Calculated properties

HSEsol gives C15 Cr2Zr an isotropic shear modulus of 44.7 GPa, a Young's modulus (isotropic average) of 116 GPa and an isotropic Poisson's ratio of 0.293. B3LYP predicts that CaO6Ta2 (Pnma, No. 62) has an enthalpy of formation of -3.3 eV per atom. r2SCAN+D3 gives orthorhombic Al2O12W3 (remark: D3 may have made this false) a maximum Gamma-point phonon wavenumber with the LO-TO correction of 1065 cm^-1. PBE0 gives NaCl-type BaSe a volume of 37 Å3/atom. Experiment gives it a volume of 35.94 Å³/atom (diffraction). HSE06, corrected for spin-orbit coupling predicts that Pb2O3 (P21/c) has a calculated smallest direct gap of 2.25 eV. HSE06 hybrid DFT gives EuF2 (Fm-3m) a volume of 17 Å3/atom. In experiments on it, the volume is 16.23 Å³/atom (diffraction). AM05 gives BrCdHgS (Cmmm, No. 65) a volume of 28 Å3/atom. vdW-DF3-opt2 gives B6ClK3O10 (R3m, No. 160) an enthalpy of formation of -2.5 eV per atom. G₀W₀@r2SCAN, plus r2SCAN's shift by spin-orbit coupling predicts that rock-salt PbSe (Fm-3m) (on the r2SCAN+rVV10 structure) has a calculated VBM–CBM gap of 0.3 eV. In the lab, PbSe (Fm-3m) shows a band gap of 0.27 eV (approximate). r2SCAN with independent particles and r2SCAN's gap, at 589 nm gives sellaite (F2Mg) (structure from r2SCAN relaxation) an index of refraction of 1.40 and a birefringence of 0.0140. Experimentally, it has a refractive index of 1.38 (tetragonal, anisotropic) and a size of the birefringence of 0.012 (single crystal, green light, optically positive). optB88-vdW predicts that Cl4CuRb2 (Cmce, No. 64) has an isotropic shear modulus of 8.28 GPa, a Young's modulus (isotropic average) of 21.8 GPa, an isotropic Poisson's ratio of 0.314, a C11 of 47.0 GPa, a C12 of 13.4 GPa and a C13 of 13.4 GPa. G0W0 and the Wannier-Mott model, for the lowest exciton, which may be dark or indirect gives P2S6Zn2 (C2/m, No. 12) (structure from r2SCAN with the rVV10 vdW correction) (remark: estimated for the indirect exciton, with the direct one at 3.79 eV, and with the binding by the Wannier–Mott model) a calculated Eg,opt of 3.35 eV. Experiment gives P2S6Zn2 (C2/m) a band gap of 3.4 eV. r2SCAN+rVV10 predicts that B2 OsTi has a volume of 14 Å3/atom. Experimentally, OsTi (Pm-3m) has a volume of 14.47 Å³/atom (diffraction). revPBE predicts that Se5SnSr2 (P2_12_12, No. 18) has an enthalpy of formation of -1.1 eV per atom. PBE+D3 gives YAG (Y3Al5O12) (Ia-3d) an enthalpy of formation of -3.3 eV per atom. When it is measured, the formation enthalpy is -7177 kJ/mol (298 K, calorimetry). GGA-PBE predicts that Cs2PdSe8 (I41/acd) has a calculated VBM–CBM gap of 1.2 eV. B3LYP predicts that Ba2ZnWO6 (Fm-3m) has a volume of 14 Å3/atom. In experiments on it, the volume is 13.37 Å³/atom (diffraction). r2SCANh gives beta′-CuZn an isotropic shear modulus of 42.3 GPa, a Young's modulus (isotropic average) of 115 GPa, an isotropic Poisson's ratio of 0.355, a C11 of 144 GPa, a C12 of 126 GPa and a C13 of 126 GPa. In experiments on it, the shear modulus is 36.9 GPa (298 K, Hill average of single-crystal elastic constants, ultrasonic), the Poisson's ratio is 0.356 (298 K, adiabatic, Hill average of single-crystal elastic constants, ultrasonic), the C11 is 129.1 GPa (experiment) and the C12 is 109.6 GPa (0 K, ultrasonic pulse-echo down to 4.2 K). In experiments on CuZn (bcc), the Young's modulus is 98.067 GPa (polycrystal). G₀W₀@r2SCAN predicts that orthorhombic SbZn (structure from r2SCAN relaxation) has a calculated VBM–CBM gap of 0.6 eV. In experiments on it, the band gap is 0.5 eV (298 K). r2SCANh predicts that CsO12Se2Ta3 (P-3m1, No. 164) has a calculated VBM–CBM gap of 4.0 eV. HSE06+D3 predicts that FeI2 (P-3m1, No. 164) (remark: D3 may have made this false) has a spin moment at the Fe site of 3.63 μ_B. In the lab, FeI2 (P-3m1) shows an ordered moment of 3.7 μB (for Fe). PBE+D3 predicts that hcp Hf has a unit-cell edge length a of 3.170 angstrom and a cell length c of 5.018 angstrom. Experiment gives it a = 3.2, c = 5.06 Å (hexagonal). r2SCANh predicts that antifluorite Na2Se (Fm-3m, No. 225) has a calculated VBM–CBM gap of 3.2 eV. BLYP predicts that NiTa2O6 (P42/mnm) has a total (electronic + ionic) dielectric constant of 36. Measurements on it find a static permittivity of 25 (ceramic, at microwave frequency).